{"compound": "ordered In0.5Ga0.5S", "system": "2D sheet", "method": "PBE", "remark": "doubtful", "minimum distance from Ga to its nearest neighbors [Å]": 2.334}
{"compound": "YNi2Si2", "space_group": "I4/mmm", "system": "at 4 GPa", "method": "PBEsol", "volume per atom [A^3/atom]": 14, "lab value": "YNi2Si2 (I4/mmm) at ambient pressure: volume = 14.97 Å³/atom (diffraction)"}
{"compound": "WSiC2", "space_group": "P3m1", "method": "PET-OMat-S (machine-learned potential)", "K0 [GPa]": 220}
{"compound": "manganese phosphorus trisulfide", "space_group": "C2/m", "method": "optB88-vdW", "largest atomic spin magnetic moment [μB]": 4.234, "lab value": "ordered moment = 4.43 μB (monoclinic layered, antiferromagnetic, for Mn, neutron powder diffraction)"}
{"compound": "InPO4", "space_group": "P3121", "system": "+4.5% shear strain between [1-100] and [11-20]", "method": "r2SCAN", "average nearest-neighbor distance [Å]": 1.619, "minimum distance from In to its nearest neighbors [Å]": 2.029, "maximum distance from In to its first-shell neighbors [Å]": 2.065}
{"compound": "hcp Rh", "space_group": "P63/mmc", "system": "+2.4% uniaxial strain along [11-20], other dimensions held", "method": "GFN1-xTB (tight binding)", "minimum optical phonon frequency ω_min at the Γ point (imaginary modes negative) [cm-1]": 85.05}
{"compound": "NbW", "space_group": "Cmme", "method": "PBEsol", "volume per atom [A^3/atom]": 17}
{"compound": "HfWVC3", "space_group": "P3m1", "method": "PET-OMat-S (machine-learned potential)", "formation energy [eV/atom]": -0.4}
{"compound": "Sc5InN6", "space_group": "P2/m", "method": "PBE", "remark": "without LO-TO splitting", "highest-frequency Γ mode without LO–TO splitting [cm-1]": 623}
{"compound": "gamma-Ge3N4", "space_group": "Fd-3m", "system": "+1% uniaxial strain along [110]", "method": "PET-OMAD-S (machine-learned potential)", "volume per atom [A^3/atom]": 10}
{"compound": "cubic zirconium carbide", "method": "PBE", "density of states within about 0.2 eV of the Fermi energy [states/eV per atom]": 0.153, "mean carrier speed at the Fermi energy [10⁵ m/s]": 5.577, "G_Hill [GPa]": 162.2, "modulus of elasticity (Hill average) [GPa]": 391.7, "c11 [GPa]": 461.5, "c12 [GPa]": 103.9, "lab value": "shear modulus = 170 GPa (cubic, 293 K, polycrystal average from single-crystal data), Young's modulus = 400 GPa (ceramic, typical value), C11 = 472 GPa (single crystal, 298 K, carbon-deficient, ZrC0.89 to ZrC0.94), C12 = 98.7 GPa (cubic, single crystal, 298 K)"}
{"compound": "HfZrTi2O8", "space_group": "C2/m", "method": "HSEsol", "calculated band-gap energy [eV]": 3.7}